crystal & symmetry & method & cell volume per atom [Å³ per atom] & observed \\
\hline
CsAu (caesium auride) & F4̄3m, no. 216 & GGA-PBE & 70.2 & CsAu (Pm-3m): volume 38.71 Å³/atom (diffraction) \\
FeLa₂KO₄ & P6̄m2, no. 187 & r2SCAN+U & 18.6 & - \\